First-principles data

According to DFT-PBEsol, LaOF (P4/nmm, #129) (remark: without LO-TO splitting) has a highest zone-center phonon frequency of 493 cm⁻¹.
At the DFT-PBEsol level, a 2D slab of WTe2 (isotropic in-plane strain of -0.5%) (remark: without LO-TO splitting) shows a highest zone-center phonon frequency of 249 cm⁻¹.
At the PET-OMat-S (machine-learned potential) level, Zr8Al4CN3 (P-3m1, #164) (remark: without LO-TO splitting) shows a highest zone-center phonon frequency of 580 cm⁻¹.
According to DFT (LDA), ordered CdTe0.5S0.5 (P4/mmm, #123) (remark: without LO-TO splitting) has a highest zone-center phonon frequency of 175 cm⁻¹.
At the PBE+D3(BJ) level, BiSbSe2Te (R3m, #160) (remark: without LO-TO splitting) shows a highest zone-center phonon frequency of 181 cm⁻¹. Measurements on it find a highest zone-centre phonon of 186.6 cm⁻¹ (5 K, polarised Raman scattering).
At the DFT-PBE level, In2GaSb3 (Cc) (remark: without LO-TO splitting) shows a highest zone-center phonon frequency of 197 cm⁻¹.
According to PET-OMAD-S (machine-learned potential), AuBiS2 (P-6m2) (remark: without LO-TO splitting) has a highest zone-center phonon frequency of 405 cm⁻¹.
At the PET-MAD-S 1.6 (machine-learned potential) level, a 2D slab of CrMoO6 (remark: without LO-TO splitting) shows a highest zone-center phonon frequency of 1085 cm⁻¹.
At the PET-OMat-S (machine-learned potential) level, ordered Ta0.75Nb0.25NO (Cm, #8) (remark: without LO-TO splitting) shows a highest zone-center phonon frequency of 924 cm⁻¹.
At the DFT-PBE level, Sr2ZnN2 (I4/mmm, #139) (remark: without LO-TO splitting) shows a highest zone-center phonon frequency of 635 cm⁻¹.
At the DFT-PBEsol level, wurtzite SiC (uniaxial [11-20] strain of -2.25%) (remark: without LO-TO splitting) shows a highest zone-center phonon frequency of 834 cm⁻¹. Measurements on unstrained SiC (3-layer polytype, F-43m) find a highest zone-centre phonon of 795 cm⁻¹ (Raman).
At the DFT-PBEsol level, TiLi3 (Pm-3m, #221) (remark: without LO-TO splitting) shows a highest zone-center phonon frequency of 384 cm⁻¹.